First-principles data

compound & space group & system & observed & functional & mean atomic volume [Å^3/atom] \\
\hline
Y2Ti2O5Se2 & I4/mmm & at 4 GPa & - & r²SCAN & 15.2 \\
WTaRh3Al7 & P312 & - & - & PET-OMAD-S (machine-learned potential) & 14.8 \\
ordered In0.75Al0.25P0.5As0.5 & #8 & - & - & PET-OMat-S (machine-learned potential) & 26.4 \\
PtAu & #6 & - & - & EAM (force field) & 17.1 \\
BeS2 & #66 & +1.5% equibiaxial strain in (001) & - & GGA-PBEsol & 21.0 \\
ordered LiTa0.5Nb0.5O3 & #38 & at 10 gigapascals & - & SevenNet-0 (machine-learned potential) & 12.7 \\
ceria (CeO2) & Fm-3m & - & volume = 13.20 Å³/atom (diffraction) & SevenNet-l3i5 (machine-learned potential) & 13.6 \\
TaNbO5 & #25 & - & - & PET-OMAD-S (machine-learned potential) & 13.8 \\
sulvanite-type Cu3TaSe4 & P-43m & +2.4% uniaxial strain along [111] & - & optB88-vdW & 23.5 \\
Nb2O5 & P2/m & - & Nb2O5 (C2/c): volume = 11.91 Å³/atom (diffraction) & SevenNet-l3i5 (machine-learned potential) & 14.4 \\
LaBiScAlO6 & #84 & - & - & GGA-PBEsol & 11.8 \\
Sr2PdO3 & Immm & +2.4% biaxial strain in the (001) plane & unstrained Sr2PdO3 (Immm): volume = 15.10 Å³/atom (diffraction) & r²SCAN & 15.7 \\